First-principles data

Au₄TiSc₃ (P4/mmm) by PBEsol+DMFT -> max. long-lived d moment (PM state) 0.817 μ_B, largest instantaneous d-shell moment m_inst 1.830 μ_B, quasiparticle mass enhancement 1.367
Sr4SnSe5 (R-3m) by DFT-r2SCAN (remark: without LO-TO splitting) -> highest Γ-point phonon frequency 196 cm-1
Ca₂SrNP (P4/mmm) by DFT-PBEsol -> theoretical minimum direct energy gap 0.300 eV
orthorhombic CdP₂, (001) biaxial strain, ε = +1.2% by DFT-HSE06 -> theoretical minimum direct energy gap 2.457 eV, energy relative to the unstrained structure 2.204 meV per atom, mean in-plane stress (negative in compression) 1.244 GPa [experiment: unstrained CdP2 (P43212): band gap 2.02 eV (single crystal, 293 K)]
Sc2ZnC (P63/mmc) by HSEsol -> theoretical bandgap 0.00 eV
AgAlBaGe₂ (I-4m2) by r²SCAN+D3(BJ) -> ΔHf -0.39 eV atom⁻¹
ordered Cd₀.₂₅Hg₀.₅Zn₀.₂₅Te (Amm2) by vdW-DF3-opt2 -> theoretical bandgap 0.00 eV
MoTiSi (Fmmm) by DFT-r2SCAN -> density ρ 6.441 g/cc, average nearest-neighbour interatomic distance 2.542 Å, a 4.973 Å, unit-cell edge length b 8.294 Å, c 8.596 Å, average distance from the Ti site to its 15 nearest neighbors 2.934 Å
K2HgSiSe4 (I-42m) by BLYP -> theoretical bandgap 1.67 eV
LuZr2NbO8 (I-4) by SevenNet-0+D3(BJ) (machine-learned potential) -> lowest zone-center optical phonon frequency (negative if imaginary) 98.07 cm-1
Ni₃WTi₄ (P4/mmm) by SevenNet-l3i5 (machine-learned potential) (remark: doubtful: it relaxed to a cell whose proportions differ from the given one's by over 8%) -> lowest zone-center optical phonon frequency (negative if imaginary) 46.79 cm-1
Zn₃Ag₂Ni (P4/mmm) by DFT-PBEsol -> lowest zone-center optical phonon frequency (negative if imaginary) 75.94 cm-1